zinc blende carborundum, -1.2% uniaxial strain along [001] by GFN1-xTB (tight binding) -> calculated lowest direct band-gap energy E<sub>dir</sub> 3.830 eV; vs lab value: unstrained SiC (3C, F-43m): smallest direct gap 6.0 eV (298 K)
Ti<sub>3</sub>V<sub>2</sub>CN<sub>4</sub> [R3m], at 6 GPa by PBEsol -> a 2.928 Å, c lattice constant 35.86 Å, theoretical density 5.867 g/cm^3, nearest-neighbor distance averaged over all atoms 2.059 Å, distance from nitrogen to the closest atom in its first coordination shell 2.040 Å, distance from N to its farthest first-shell neighbor 2.099 Å
C15 LaNi2 [Fd-3m], -4.5% biaxial strain in the (001) plane by PBE -> theoretical density 8.796 g/cm^3, nearest-neighbor distance averaged over all atoms 2.644 Å, distance from nickel to the closest atom in its first coordination shell 2.490 Å, distance from Ni to its farthest first-shell neighbor 2.628 Å, out-of-plane strain normal to (001) 5.785 %
rock-salt YSe [Fm-3m], -3% biaxial strain in the (001) plane by PBEsol -> average volume per atom 21.7 Å^3/atom; vs lab value: unstrained YSe (Fm-3m): volume 23.19 Å³/atom (diffraction)
CdZnSnO<sub>4</sub> [Imma] by MACE-MPA-0 (machine-learned potential) -> average volume per atom 13.3 Å^3/atom
TiSi<sub>2</sub>O<sub>6</sub> [C222], +1% biaxial strain in the (001) plane by PBEsol -> energy difference ΔE with respect to the unstrained lattice 1.008 meV per atom, mean in-plane stress (negative in compression) 1.020 GPa
BaCaF<sub>2</sub>Cl<sub>2</sub> [R-3m], at 1 GPa by PBE -> electron band mass 0.98 m₀
ilmenite-type magnesium metastannate [R-3], at 2.5 GPa by GLLB-SC -> electron band mass 0.38 m₀
TiSiO4 [I41md] by MACE-MPA-0+D3(BJ) (machine-learned potential) (remark: without LO-TO splitting) -> ω<sub>max</sub>(Γ) 881 cm^-1
TiCrCSi [R3m], at 6 GPa by revTPSS -> DOS near E<sub>F</sub> (about ±0.2 eV) 0.932 states/eV per atom, Fermi velocity averaged over the Fermi surface 2.351 10⁵ m/s
CsPbIClBr [Pmmm] by HSE06@PBE -> calculated E<sub>g</sub> 1.91 eV
SiSn [P6<sub>3</sub>mc], +2% uniaxial strain along [1-100] by PBE -> lowest zone-centre optic mode frequency (negative when imaginary) 48.30 cm^-1
4H-zinc(II) sulfide by PBEsol -> electron band mass 0.17 m₀; vs lab value: ZnS (phase not stated): electron mass 0.28 m_e (300 K)
copper by PBE -> K<sub>0</sub> 139 GPa; vs lab value: bulk modulus 140 GPa (cold-drawn)
Sr3InCoO6 [R-3c] by PBE+U -> a 9.681 Å, c lattice constant 11.19 Å
HfZr<sub>2</sub>VN<sub>4</sub> [Pmm2] by PBE -> heat of formation -1.53 eV per atom
CaMgCo<sub>2</sub>Al<sub>8</sub> [Cmmm], -1% biaxial strain in the (001) plane by LDA -> DOS near E<sub>F</sub> (about ±0.4 eV) 0.278 states/eV per atom, energy difference ΔE with respect to the unstrained lattice 1.668 meV per atom, mean in-plane stress (negative in compression) -1.604 GPa
ReSTe [P3m1] by PBE+D3(BJ) -> average volume per atom 20.1 Å^3/atom; vs lab value: ReSTe (F-43m): volume 21.19 Å³/atom (diffraction)
cubic perovskite calcium tin oxide [Pm-3m] by HSE06@PBE -> calculated E<sub>g</sub> 3.58 eV; vs lab value: CaSnO3 (Pnma): band gap 4.6 eV (powder, diffuse reflectance)
HfTeSe [P-3m1], +2.25% shear strain between [1-100] and [11-20] by PBE+D3(BJ) -> DOS near E<sub>F</sub> (about ±0.4 eV) 0.238 states/eV per atom, energy difference ΔE with respect to the unstrained lattice 1.760 meV per atom, shear stress component 0.935 GPa
Ba<sub>2</sub>SnTiO<sub>6</sub> [P4/mmm], -1% biaxial strain in the (110) plane by PBEsol -> calculated lowest direct band-gap energy E<sub>dir</sub> 2.024 eV
Hg<sub>2</sub>TeS [Cm] by B3LYP -> calculated lowest direct band-gap energy E<sub>dir</sub> 0.576 eV
InGa<sub>2</sub>AlSb<sub>4</sub> [R3m], -3% uniaxial strain along [11-20], other dimensions held by PBEsol -> energy difference ΔE with respect to the unstrained lattice 8.049 meV per atom, axial stress under uniaxial loading (tensile positive) -2.868 GPa
LaMn<sub>2</sub>PbO<sub>6</sub> [R32] by r2SCAN -> calculated k-mesh bandgap (can be wider than the actual bandgap, values under 0.1 eV given as 0) 0.00 eV